First-principles data

LuSbBi [C2] / DFT-PBEsol / electronic density of states near the Fermi level (within about 0.4 eV): 0.381 states/eV per atom
K₂BaSi₄ [Ima2], uniaxial strain ε = +0.8% along [010] / CHGNet 0.3.0 (machine-learned potential) / cell volume per atom: 30.4 Å³/atom
TiNi2AuZn2 [P4mm], -1.6% biaxial strain in the (100) plane / WC / electronic density of states near the Fermi level (within about 0.2 eV): 0.719 states/eV per atom
In₄P₃As [Amm2], uniaxial strain ε = +2% along [001] / DFT-PBEsol / unit cell dimension a: 4.167 Å / cell length b: 8.331 Å / lattice parameter c: 12.09 Å / crystal density: 4.963 g/cm³ / mean nearest-neighbor separation: 2.562 Å / shortest As–neighbor distance in the first coordination shell: 2.609 Å
SnTi₃Se₈ [P-4] / PET-MAD-S 1.6 (machine-learned potential) / C44: 12.94 GPa
In2TeSe [R3m] / PET-MAD-S 1.6+D3(BJ) (machine-learned potential) (remark: without LO-TO splitting) / highest-frequency Γ mode without LO–TO splitting: 218 cm⁻¹
CsLiZnF₄ [P4/mmm], at a pressure of 2 GPa / PBE+D3 / harmonic mean of the directional hole effective masses: 1.504 m_0
SnSi₃ [P-4m2], sheared by +2.4% between the [001] and [100] axes / GW (G0W0 from PBE) / theoretical bandgap: 0.51 eV
PdInSn₂ [P-3m1] / rev-vdW-DF2 / electronic density of states near the Fermi level (within about 0.2 eV): 0.404 states/eV per atom / average Fermi velocity: 7.349 10⁵ m/s
Ag₂BiPO₆ [R3], uniaxial strain ε = +2.4% along [0001] / DFT (LDA) / average transverse strain: -0.760 %
Ni5Au3 [I4/mmm] / SevenNet-0 (machine-learned potential) / ΔE_f: 0.14 eV per atom
hexagonal YAlO3 [P63/mmc] / HSE06@PBE / theoretical bandgap: 5.40 eV
CdZnS2 [P3m1] / DFT-PBEsol / C13: 47.01 GPa / C33: 127.2 GPa / C44: 19.91 GPa / VRH Poisson's ratio: 0.345 / speed of sound (longitudinal, polycrystalline): 4.635 km/s / shear sound speed (polycrystalline): 2.255 km/s
Ag₅NiSn₂ [Pm], (100)-plane biaxial strain: +3.6%, cell clamped out of plane / DFT-PBEsol / electronic density of states near the Fermi level (within about 0.4 eV): 0.418 states/eV per atom / E(ε) − E(0): 28.52 meV atom⁻¹ / ⟨σ_∥⟩ (tension positive): 6.569 GPa
CdZnSSe [P3m1], -2.4% uniaxial strain along [0001], other dimensions held / Stillinger-Weber (force field) / E(ε) − E(0): 5.403 meV atom⁻¹ / uniaxial stress σ (positive in tension): -3.090 GPa
MgLu2TiO6 [P4/mmm], on the lattice of MgLa2TiO6 / SevenNet-l3i5 (machine-learned potential) / lowest zone-center optical phonon frequency (negative if imaginary): -238.5 cm⁻¹
MnTiO₃-II, at a pressure of 8 GPa / HSEsol / theoretical E_g (direct): 2.939 eV / highest spin magnetic moment among all atomic sites: 4.485 Bohr magnetons; vs experiment: MnTiO3 (R3c) at ambient pressure: ordered moment 3.9 μB (for Mn, at 2 K, by neutron diffraction)
h-BN [P6₃/mmc] / DFT (LDA) / incompressibility: 157 GPa; vs experiment: bulk modulus 36.7 GPa (h-BN)
Na3CaYSe4 [P-43m] / HSE06@PBE / theoretical bandgap: 3.44 eV
Cd2Zn3Se2Te3 [R3m], on the lattice of Mg2Zn3Se2Te3 / DFT-PBE / theoretical E_g (direct): 0.253 eV
MoReS₂Se₂ [P-6m2], biaxially strained by +1.2% in the (0001) plane / PBE+D3(BJ) / cell volume per atom: 18.2 Å³/atom
rock salt ScAs [Fm-3m] / DFT (r2SCAN) / density of states at the Fermi energy: 0.108 states/eV per atom / G_VRH: 61.75 GPa / E_VRH: 151.4 GPa / C11: 205.3 GPa / C12: 35.50 GPa / C44: 49.78 GPa
Zn₂SnSiO₆ [R3] / DFT-PBEsol / harmonic mean of the directional hole effective masses: 2.117 m_0
W₄FeNiB₄ [C2/m], biaxially strained by +3% in the (100) plane / MACE-MPA-0 (machine-learned potential) / E(ε) − E(0): 35.72 meV atom⁻¹ / ⟨σ_∥⟩ (tension positive): 17.40 GPa
ZrSSe [P3m1] / PBE+D3(BJ) / cell volume per atom: 23.5 Å³/atom
B₂NAs [P-6m2], same cell size and shape as B₂NP / DFT (LDA) (remark: doubtful: the gap is so narrow that the bands may be inverted) / harmonic mean of the directional hole effective masses: 0.042 m_0
YVF₇ [P2₁/m] / PBE+U / cell volume per atom: 14.9 Å³/atom
Mg₂BVO₆ [R3] / DFT-PBEsol (remark: doubtful) / harmonic mean of the directional hole effective masses: 2.538 m_0
NbAs₂ [I4/mmm] / vdW-DF / ΔE_f: -0.15 eV per atom
TaNbP2 [Imm2], -1.6% biaxial strain in the (001) plane / SevenNet-l3i5 (machine-learned potential) / E(ε) − E(0): 9.531 meV atom⁻¹ / ⟨σ_∥⟩ (tension positive): -5.933 GPa
InGaSe₂ [R3m] / HSE06@PBE / theoretical bandgap: 0.95 eV
La₂O₂Se [P-3m1] / TPSS (remark: doubtful) / conduction-band effective mass: 0.87 m_0